First-principles data

compound; space group; case; method; remark; result; lab value
Cs2AgRhCl6; Fm-3m; -; DFT (r2SCAN); -; high-frequency dielectric constant ε∞ (r2SCAN) 4.98; -
RuSi4P4; P1; -; G0W0 with the Wannier-Mott model (from r2SCAN); with the Wannier-Mott model standing in for that equation, estimated for the indirect exciton, with the direct one at 2.37 eV; computed G0W0+BSE optical gap 1.96 eV; band gap = 1.9 eV (powder, diffuse reflectance)
RbLaS₂; R3̄m, rhombohedral; -; DFT (PBE); -; net spin moment 0.00 μ_B/atom; -
TlFeO₂; R3̄c, rhombohedral; transition: Néel; r2SCAN linear response, Monte Carlo; -; Néel point calculated by the linear-response method 958 K; -
copper barium tin selenide; Ama2, orthorhombic; -; DFT (r2SCAN); -; "volumetric mass density 5.43 g/cm³; energy relative to competing phases -1 meV per atom; cohesive energy Ec 3.78 eV atom⁻¹"; density = 5.501 g/cm³ (orthorhombic, X-ray density)
Ag3LuTe3; R-3c; -; r2SCAN+rVV10; -; E_form -0.51 eV atom⁻¹; -
orthorhombic CaNbO₃; -; -; DFT (r2SCAN); -; net spin moment 0.00 μ_B/atom; -
La2CI2; P2/m; -; r2SCAN+rVV10; -; E_form -1.15 eV atom⁻¹; -
NaHSO4; P21/c; -; r2SCAN+rVV10; -; "volumetric mass density 2.41 g/cm³; energy relative to competing phases -6 meV per atom; cohesive energy Ec 4.21 eV atom⁻¹"; NaHSO4 (P-1): density = 2435 kg/m³ (286 K), cohesive energy = 651.4 kcal/mol (standard atomization enthalpy)
RbTlO₂; R3̄m, rhombohedral; -; DFT (r2SCAN); -; E_form -1.12 eV atom⁻¹; -
NaSmSe₂; R3̄m, rhombohedral; -; DFT (PBE); -; volume 27.1 Å3/atom; -
B2 scandium arsenide; -; -; DFT (r2SCAN); -; volume 19.3 Å3/atom; ScAs (Fm-3m): volume = 20.39 Å³/atom (diffraction)
LiGeP; P3m1; -; hybrid DFT (HSE06); -; computed Eg 0.93 eV; -
TeSe2; P-3m1; -; r2SCAN+D4; -; E_form 0.01 eV atom⁻¹; -
Ni2CoSe3; P63/mcm; -; DFT (r2SCAN); -; "volumetric mass density 7.16 g/cm³; energy relative to competing phases 49 meV per atom; cohesive energy Ec 3.89 eV atom⁻¹; D(EF) 0.37 per eV per atom"; -
PtTe₂Br₆; P1̄, triclinic; -; hybrid DFT (HSE06); -; computed smallest direct band-gap energy Eg,dir 2.11 eV; -
La3Pt3PbBi3; R3c; -; DFT (r2SCAN); -; volume 26.8 Å3/atom; -
LiVMoO6; Cm; -; DFT (PBE); -; volume 12.3 Å3/atom; -
Cs₂RbVCl₆; P1̄, triclinic; -; r2SCAN+U; -; volume 32.8 Å3/atom; -
infinite-layer SrCuO₂; P4/mmm, tetragonal; -; DFT (r2SCAN); -; "volumetric mass density 5.78 g/cm³; energy relative to competing phases 9 meV per atom; cohesive energy Ec 4.77 eV atom⁻¹"; SrCuO2 (Cmcm): density = 5.32 g/cm³ (single crystal, X-ray density)
alpha-cadmium orthotellurate; -; -; hybrid DFT (HSE06); -; computed smallest direct band-gap energy Eg,dir 2.44 eV; -
Al₃CrO₆; R3, rhombohedral; -; r2SCAN+U; -; "volumetric mass density 4.31 g/cm³; energy relative to competing phases 16 meV per atom"; -
Rb2Ba4S5; P-3m1; -; r2SCAN+rVV10; -; net spin moment 0.00 μ_B/atom; -
RbNa₃SnO₃; P2₁, monoclinic; -; DFT (r2SCAN); -; net spin moment 0.00 μ_B/atom; -
BaCuP; P6₃/mmc, hexagonal; -; DFT (r2SCAN); -; E_form -0.89 eV atom⁻¹; -
BiMnSe2Cl; C2/m; -; r2SCAN+rVV10; -; net spin moment 0.00 μ_B/atom; -
Cs₃CoO₄; I4̄2m, tetragonal; -; DFT (r2SCAN); -; "largest local moment 2.26 μ_B; magnetisation μ0M 0.00 T; energy by which FM order is favored over the best competing order -4 meV per magnetic atom"; -
Cs₂LaNpO₆; Fm3̄m, cubic; -; DFT (r2SCAN); -; "volumetric mass density 6.80 g/cm³; energy relative to competing phases 37 meV per atom; cohesive energy Ec 5.47 eV atom⁻¹"; -
HfFeSi; P6̄2m, hexagonal; -; DFT (r2SCAN); -; E_form -0.67 eV atom⁻¹; -
Li₃NiO₃; P4₂/mnm, tetragonal; -; DFT (r2SCAN); the magnetic order is undecided; net spin moment 0.00 μ_B/atom; -
scheelite-type PbWO4; I41/a; -; DFT (r2SCAN); -; computed smallest direct band-gap energy Eg,dir 3.79 eV; band gap = 4.7 eV (thermoluminescence and photocurrent)
LiCuF₄; P2₁/c, monoclinic; -; DFT (r2SCAN); -; "largest local moment 1.16 μ_B; magnetisation μ0M 0.00 T; energy by which FM order is favored over the best competing order -103 meV per magnetic atom"; -